First-principles data

When CaAl2O4 in P21/m is calculated with HSE06 hybrid DFT, the volume is 10.7 Å³/atom. In the lab, CaAl2O4 (P21/c) shows a volume of 12.73 Å³/atom (diffraction).
We ran DD-r2SCANH with spin-orbit coupling on RbGaH3 in P-1 and found that its theoretical band gap is 5.64 eV.
When Mg16ReSb7N24 in Pm is calculated with r2SCANh, the theoretical band gap is 0.70 eV.
When PbAs4O12 in R-3 is calculated with r2SCAN meta-GGA, the density is 4.94 g/cm³, the energy above competing phases is 66 meV/atom and the cohesive energy is 4.02 eV/atom.
We ran r2SCAN meta-GGA on TaNiPd in P4/nmm and found that its bulk modulus is 226 GPa.
When RhSi in P63/mmc is calculated with r2SCAN meta-GGA, the theoretical band gap is 0.00 eV.
We ran r2SCAN meta-GGA on V3W13SnAs in I4mm and found that its formation energy is -0.05 eV/atom.
We ran r2SCAN+U on RbLaF4 in R-3m and found that its density is 4.36 g/cm³ and its energy above competing phases is 36 meV/atom.